First-principles data

1. tetragonal trinickel phosphide: DFT-r2SCAN modulus of rigidity 63 GPa, Young modulus 173 GPa
2. rhombohedral C$_{3}$NTi$_{4}$ in No. 166: DFT-r2SCAN modulus of rigidity 211 GPa, Young modulus 502 GPa
3. YNi2Si2 in I4/mmm: DFT-r2SCAN modulus of rigidity 79 GPa, Young modulus 200 GPa
4. tetragonal HfInIr$_{2}$ in No. 139: DFT-r2SCAN modulus of rigidity 106 GPa, Young modulus 273 GPa
5. tetragonal MgPd$_{2}$ in No. 139: DFT-r2SCAN modulus of rigidity 41 GPa, Young modulus 110 GPa
6. trigonal KN$_{3}$Zr$_{2}$ in No. 164: DFT-r2SCAN modulus of rigidity 83 GPa, Young modulus 207 GPa
7. double perovskite Ca$_{2}$MgO$_{6}$Te: DFT-PBEsol modulus of rigidity 77 GPa, Young modulus 193 GPa
8. CsCl-type RhY: DFT-r2SCAN modulus of rigidity 35 GPa, Young modulus 96 GPa
9. cubic hafnium oxysulfide in No. 198: r²SCAN+rVV10 modulus of rigidity 66 GPa, Young modulus 173 GPa
10. hexagonal niobium nitride in No. 187: DFT-r2SCAN modulus of rigidity 218 GPa, Young modulus 537 GPa [experiment: NbN (hexagonal epsilon-NbN, P63/mmc): shear modulus 200.5 GPa (ceramic, 300 K, ultrasonic interferometry); NbN (hexagonal): Young's modulus 480 GPa]
11. cubic MgNZr$_{3}$ in No. 221: DFT-r2SCAN modulus of rigidity 70 GPa, Young modulus 179 GPa
12. monoclinic O$_{12}$PdSn$_{5}$ in No. 10: DFT-r2SCAN modulus of rigidity 95 GPa, Young modulus 248 GPa
13. tetragonal NP$_{3}$Zn$_{6}$ in No. 137: DFT-r2SCAN modulus of rigidity 35 GPa, Young modulus 92 GPa
14. TaVC in Pnma: DFT-r2SCAN modulus of rigidity 135 GPa, Young modulus 346 GPa
15. rhombohedral B$_{2}$CHf$_{2}$ in No. 166: DFT-r2SCAN modulus of rigidity 222 GPa, Young modulus 513 GPa
16. tetragonal Fe$_{3}$Mn$_{2}$Si in No. 99: DFT-r2SCAN modulus of rigidity 74 GPa, Young modulus 188 GPa